* Ba4Pd (space group Pm-3m), lattice parameters set to Ba4Ni values: DFT-LDA bulk modulus B 31 GPa
* OsRhPtNi (space group Pmmm), +3.6% biaxial strain in the (010) plane, other dimensions held: DFT (r2SCAN) nearest-neighbor distance averaged over all atoms 2.710 angstrom, shortest Ni–X distance (X in the first shell) 2.710 angstrom, longest Ni bond length in the first coordination shell 2.767 angstrom
* AuTlI4 (space group C2/m), at 2 gigapascals: DFT (r2SCAN) volume per atom 36.8 Å^3/atom
* In2Al5As6Sb (space group R3m): DFT (r2SCAN) formation energy per atom -0.47 eV atom⁻¹
* Fe4CoZn5 (space group P4/mmm): PBEsol+SOC net magnetic moment μ 1.00 μB per atom
* Cd3SnSe3Te (space group Amm2): MACE-MPA-0 (machine-learned potential) volume per atom 26.0 Å^3/atom
* Li2PbF6 (space group P-31m): DFT (PBEsol) a-axis lattice constant 5.031 angstrom, unit cell dimension c 4.671 angstrom, density 5.435 g cm⁻³, nearest-neighbor distance averaged over all atoms 2.014 angstrom; vs lab value: a = 5.011 Å (293 K, powder X-ray diffraction)
* C6H4BBrO2 (space group C2/c), -1.5% (001) biaxial strain: DFT-LDA CBM effective mass 1.56 mₑ